When Sc3ZnO (Pm-3m) is calculated with PBEsol, the density of states within about 0.4 eV of the Fermi energy is 0.484 states/eV per atom.
When ZnHf₃O (Cmcm, #63) is calculated with vdW-DF-cx, the density of states within about 0.4 eV of the Fermi energy is 0.620 states/eV per atom.
When a neutral V vacancy in VMo6 (R-3m) (28-atom cell) is calculated with HSE06, the density of states within about 0.4 eV of the Fermi energy is 0.501 states/eV per atom.
When Ir on the Pt site in Cd₄Pt₂Sr (P4₂/mnm, #136) (on 1 of 8 sublattice sites) is calculated with PBEsol, the density of states within about 0.4 eV of the Fermi energy is 0.374 states/eV per atom.
We ran r2SCAN on Co substituting for Ni in Nb3Ni (Pm-3n) (1 in 8) and found that its density of states within about 0.4 eV of the Fermi energy is 1.066 states/eV per atom.
When O on the C site (site 1 of 4) in ordered Ta₀.₆₂₅Nb₀.₃₇₅C (R3̄m, #166) (with 12.5% oxygen) is calculated with PBEsol, the density of states within about 0.4 eV of the Fermi energy is 0.354 states/eV per atom.
We ran BEEF-vdW on a neutral vacancy on the Cu sublattice (next to 11 Cu and 1 P) in Cu₈P (I4/mmm, #139) (supercell of 27 atoms) and found that its density of states within about 0.4 eV of the Fermi energy is 0.320 states/eV per atom.
When In₃Fe₂Hf₃ (P31m, #157) is calculated with r2SCAN, the density of states within about 0.4 eV of the Fermi energy is 0.709 states/eV per atom.
When a neutral vacancy on the Ba sublattice in BiSrBaF₂ (I4mm, #107) (supercell of 25 atoms) is calculated with r2SCAN, the density of states within about 0.4 eV of the Fermi energy is 0.178 states/eV per atom.
We ran r2SCAN+SOC on Hf on the Cr site in C15 Cr₂Nb (with 25% hafnium) and found that its density of states within about 0.4 eV of the Fermi energy is 0.700 states/eV per atom.
We ran PBEsol on ordered In₀.₇₅Ga₀.₂₅Te (Cmmm, #65) and found that its density of states within about 0.4 eV of the Fermi energy is 0.422 states/eV per atom.
When W on the Nb site (5-fold site) in Nb₅Ba₂O₉ (P4/mmm, #123) (on 1 of 10 sublattice sites) is calculated with PBEsol (remark: doubtful), the density of states within about 0.4 eV of the Fermi energy is 0.216 states/eV per atom.
We ran PBEsol on InPdPtY (P3̄m1, #164) and found that its density of states within about 0.4 eV of the Fermi energy is 0.522 states/eV per atom.
We ran PBEsol on Fe₂CuMn₃Ge₆ (C2/m, #12) and found that its density of states within about 0.4 eV of the Fermi energy is 0.545 states/eV per atom, its spin polarisation of the electronic states near the Fermi level is -17.64 %, its maximum local spin moment is 1.867 μB and its formation energy referenced to the Cmmm phases of Mn₂FeGe₃ and Cu₂FeGe₃ is -0.421 meV atom⁻¹.
When a neutral native Sn interstitial in ordered BaMg₂Sn₁.₅Ge₀.₅ (P4̄m2, #115) (supercell of 30 atoms) is calculated with HSE06, the density of states within about 0.4 eV of the Fermi energy is 0.193 states/eV per atom.
When Ga on the Sn site (site 1 of 3) in Sn₄AuSb₃ (Pmn2₁, #31) (on 1 of 16 sublattice sites) is calculated with PBEsol, the density of states within about 0.4 eV of the Fermi energy is 0.241 states/eV per atom.
When a neutral vacancy on the Cu sublattice in Cr₃Cu₂SbSe₈ (R3̄m, #166) (supercell of 28 atoms) is calculated with r2SCAN+rVV10, the density of states within about 0.4 eV of the Fermi energy is 0.354 states/eV per atom, the spin polarisation of the electronic states near the Fermi level is 25.65 %, the net μ_spin per cell is 16.68 μB and the maximum local spin moment is 2.999 μB.
When a neutral vacancy on the Hf sublattice (11-fold site) in CuHf₆As₂ (P31m, #157) (supercell of 27 atoms) is calculated with r2SCAN+rVV10, the density of states within about 0.4 eV of the Fermi energy is 0.720 states/eV per atom.
When Mg substituting for Ag (4-fold site) in Sr2Ag3ZnAl4 (C222) (1 in 9) is calculated with AM05, the density of states within about 0.4 eV of the Fermi energy is 0.467 states/eV per atom.
We ran LDA on In on a lattice site in Ag (on 1 of 27 sublattice sites) (remark: doubtful) and found that its density of states within about 0.4 eV of the Fermi energy is 0.312 states/eV per atom.
We ran HSE06 on Sc₆As₂P₃S (P1̄, #2) and found that its density of states within about 0.4 eV of the Fermi energy is 0.160 states/eV per atom.
We ran HSE06 on Zn substituting for Ag (site 3 of 3) in Ba6Ag5Ga (C2/m) (1 in 10) and found that its density of states within about 0.4 eV of the Fermi energy is 0.697 states/eV per atom.
When a neutral native Mg interstitial in Ni₂MgAsO₆ (R3, #146) (supercell of 40 atoms) is calculated with LDA (remark: doubtful), the density of states within about 0.4 eV of the Fermi energy is 0.305 states/eV per atom, the spin polarisation of the electronic states near the Fermi level is 18.21 %, the net μ_spin per cell is 10.05 μB and the maximum local spin moment is 1.289 μB.
We ran HSE12s on PdHf₇N₈ (Cm, #8) (dopants on nearby sites) and found that its density of states within about 0.4 eV of the Fermi energy is 0.183 states/eV per atom.
When HfTaIr6 (Fm-3m) is calculated with r2SCAN, the density of states within about 0.4 eV of the Fermi energy is 0.498 states/eV per atom, the polycrystalline shear modulus in the Voigt-Reuss-Hill approximation is 199.9 GPa, the Young's modulus (Voigt–Reuss–Hill average) is 498.5 GPa, the formation energy referenced to the Pm3̄m phases of TaIr₃ and HfIr₃ is -12.80 meV atom⁻¹, the polycrystalline Poisson's ratio ν (Hill average) is 0.247 and the longitudinal wave speed cL in a polycrystal is 5.346 km/s.
When a neutral vacancy on the P sublattice in Co₂YP₂ (P3̄m1, #164) (supercell of 30 atoms) is calculated with HSE06, the density of states within about 0.4 eV of the Fermi energy is 0.471 states/eV per atom.
When a neutral native C interstitial in Ti₂CSi MAX phase (supercell of 32 atoms) is calculated with PBEsol, the density of states within about 0.4 eV of the Fermi energy is 0.344 states/eV per atom.
We ran r2SCAN on In on the Pd site in Al₃Cu₂PdZr₂Sc (Amm2, #38) (on 1 of 4 sublattice sites) and found that its density of states within about 0.4 eV of the Fermi energy is 0.542 states/eV per atom.
When a neutral vacancy on the Cu sublattice in CuNi₄Ta (F4̄3m, #216) (supercell of 24 atoms) is calculated with OFR2, the density of states within about 0.4 eV of the Fermi energy is 0.730 states/eV per atom.
We ran r2SCAN+rVV10 on NiCo (I4₁/amd, #141) and found that its density of states within about 0.4 eV of the Fermi energy is 0.821 states/eV per atom, its spin polarisation of the electronic states near the Fermi level is -67.22 % and its maximum local spin moment is 1.963 μB. Experiment gives NiCo (alloy, Fm-3m) an ordered moment of 1.8 μB (for Co, neutron diffuse scattering).
We ran PBEsol on Cu on the Mg site (site 3 of 3) in LaMg₉Ca₂ (C2/m, #12) (on 1 of 27 sublattice sites) and found that its density of states within about 0.4 eV of the Fermi energy is 0.684 states/eV per atom.
We ran TASK on Mg2Pd6B (Fm-3m) and found that its density of states within about 0.4 eV of the Fermi energy is 0.303 states/eV per atom.